Computed values

At the GGA-PBE level, tetragonal Ni3Co3Ru2 [P4mm] shows a DOS within ~0.2 eV of E_F of 1.507 states/eV per atom, an electron spin polarization in an energy window around E_F of -7.28 % and a largest atomic spin magnetic moment of 1.530 μ_B.
According to GGA-PBE, trigonal Al3P2As [P3m1] (+1.6% isotropic strain within the (0001) plane) has a volume per atom of 22.2 Å³ per atom.
According to PBE+D3(BJ), trigonal Sn2VS6 [P-3m1] (-1% isotropic strain within the (0001) plane) has a calculated E_gap of 0.00 eV.
At the PET-OMAD-S (machine-learned potential) level, monoclinic rubidium tellurite (Rb2TeO3) [C2/m] (-2% isotropic strain within the (010) plane) shows a volume per atom of 22.8 Å³ per atom. Experiment gives unstrained Rb2TeO3 (C2/m) a volume of 22.73 Å³/atom (diffraction).
At the MACE-MPA-0 (machine-learned potential) level, Fe3Co2Ni7 [Pmm2] shows a lowest ω_opt(Γ) (< 0 if imaginary) of 108.6 cm⁻¹.
At the GGA-PBEsol level, trigonal cesium hexafluorohafnate (Cs2HfF6) [P-3m1] shows a lattice parameter a of 6.325 angstrom, a c-axis length of 4.992 angstrom, a calculated density of 5.360 g/cc and a mean nearest-neighbor separation of 2.241 angstrom. As measured, it has a = 6.39, c = 5 Å (hexagonal, powder, X-ray diffraction card).
At the GGA-PBE level, NiAs-type molybdenum mononitride [P63/mmc] shows a volume per atom of 10.1 Å³ per atom. In the lab, MoN (P63mc) shows a volume of 10.01 Å³/atom (diffraction).
According to PET-OMat-S (machine-learned potential), rhombohedral Al4NiCu3 [R3] (remark: without LO-TO splitting) has a highest optical phonon frequency at Γ of 355 cm⁻¹.
At the LDA level, trigonal SnGe3 [P3m1] shows a lowest ω_opt(Γ) (< 0 if imaginary) of 41.58 cm⁻¹.
At the rev-vdW-DF2 level, trigonal MgBaNa2PNO8 [P3] (+3.6% axial strain along [11-20] at fixed cross-section) shows a CBM effective mass of 0.56 m_e.
At the GW (G0W0 from PBE) level, CsN3 [P4/mmm] shows a calculated minimum direct energy gap of 6.224 eV.
At the GGA-PBE level, nickel (Ni) (AFM, alternating (001) planes) (remark: doubtful: it includes the strain energy of another functional's geometry) shows a total energy relative to the FM-initialised calculation of 55.41 meV per Ni atom.
According to LDA, CuAu-I ordered InGaAs2 [P-4m2] (+1.6% biaxial strain in the (001) plane, other dimensions held) has a lowest ω_opt(Γ) (< 0 if imaginary) of 61.30 cm⁻¹.
According to PW91, KLiO [F-43m] has an enthalpy of formation of -1.11 eV atom⁻¹.
According to WC, cubic cobalt (Co) [Fm-3m] (spin polarisation off) (remark: doubtful: it includes the strain energy of another functional's geometry) has a relative energy (reference: run with ferromagnetic initial moments) of 178.3 meV per Co atom.
According to PET-MAD-S 1.6+D3(BJ) (machine-learned potential), tetragonal CdTeMoO6 [P-421m] has a lowest ω_opt(Γ) (< 0 if imaginary) of 43.45 cm⁻¹.